DFT results

We ran LDA on 3R-WS2 and found that its atomic volume is 17.0 Å^3/atom. In experiments on it, the volume is 17.74 Å³/atom (diffraction).
When CsCl-type MgSc (+2% uniaxial strain along [110]) is calculated with LDA, the atomic volume is 21.8 Å^3/atom.
When Sr2Pd5Cd5 in P-6m2 is calculated with PBE, the atomic volume is 22.1 Å^3/atom.
When RuCu9Al2 in P-3m1 (at 5 GPa) is calculated with r2SCAN, the atomic volume is 11.8 Å^3/atom.
We ran PET-OMat-S (machine-learned potential) on In2Cu in Fm-3m and found that its atomic volume is 21.5 Å^3/atom.
We ran PBEsol on Ca3Ru2O7 in I4/mmm and found that its atomic volume is 12.1 Å^3/atom.
We ran PBEsol on VWO5 in Amm2 and found that its atomic volume is 12.4 Å^3/atom.
When LiBeAs in P4/nmm is calculated with SevenNet-l3i5 (machine-learned potential), the atomic volume is 14.5 Å^3/atom. In experiments on it, the volume is 14.57 Å³/atom (diffraction).
When HfZr3Ti2N6 in Cm (+1% biaxial strain in the (001) plane) is calculated with r2SCAN, the atomic volume is 11.3 Å^3/atom.
We ran PBE+U on SrV2O4 in Cmc21 and found that its atomic volume is 15.5 Å^3/atom.
When AgAuBr2 in R-3m is calculated with PET-OMat-S (machine-learned potential), the atomic volume is 24.6 Å^3/atom.
When CoNiB in Ima2 (-1.6% biaxial strain in the (001) plane) is calculated with PET-OMat-S (machine-learned potential), the atomic volume is 8.5 Å^3/atom.
We ran PBEsol on Pt8GeSi7 in Pm and found that its atomic volume is 15.1 Å^3/atom.
We ran MS2 on Zr3WRu2Si3 in Amm2 and found that its atomic volume is 16.0 Å^3/atom.
When Ca3CS in Pm-3m is calculated with PBEsol+D3(BJ), the atomic volume is 21.8 Å^3/atom.
We ran SevenNet-l3i5 (machine-learned potential) on Sr2HfMnO6 in P4/mmm (at 20 GPa) (remark: not the ground state) and found that its atomic volume is 11.7 Å^3/atom.
We ran PBEsol on MgSr2TeO6 in P4/mmm and found that its atomic volume is 12.9 Å^3/atom.
We ran LDA on Yb in Im-3m and found that its atomic volume is 33.1 Å^3/atom. When Yb (Fm-3m) is measured, the volume is 41.28 Å³/atom (diffraction).
When 1T-HfS2 in P-3m1 is calculated with CHGNet 0.3.0+D3(BJ) (machine-learned potential), the atomic volume is 21.9 Å^3/atom.
When CuInCr2Se6 in R3 is calculated with SevenNet-0 (machine-learned potential) (remark: doubtful: it relaxed to a cell whose proportions differ from the given one's by over 8%), the atomic volume is 22.1 Å^3/atom.
When ordered Mg0.2Zn0.8O in R3m (+1.5% biaxial strain in the (0001) plane) is calculated with rigid-ion Morse (force field), the atomic volume is 11.9 Å^3/atom.
We ran rigid-ion Morse (force field) on cubic SrTiO3 (+2% uniaxial strain along [001]) and found that its atomic volume is 12.2 Å^3/atom. Experimentally, unstrained SrTiO3 (Pm-3m) has a volume of 11.91 Å³/atom (diffraction).
When CuBiOTe in P4/nmm (+1% biaxial strain in the (001) plane) is calculated with PBE, the atomic volume is 20.2 Å^3/atom.
We ran PET-MAD-S 1.6+D3(BJ) (machine-learned potential) on MgCdZn2Te4 in Pm and found that its atomic volume is 30.7 Å^3/atom.